DFT results

Formula	Space group	Functional	Mean atomic volume [Å^3/atom]	observed
Na3LiMo2O8·6H2O	#161	DFT (r2SCAN)	10	volume = 10.72 Å³/atom (diffraction)
B4 Ca1 Nb1	#191	DFT (r2SCAN)	10	-
Cs1 Li1 Np1 Te3	#63	r2SCAN+rVV10	36	-
Ce1 Pt1 Sn1	#189	DFT (r2SCAN)	23	Ce1 Pt1 Sn1 (Pna21): volume = 23.07 Å³/atom (diffraction)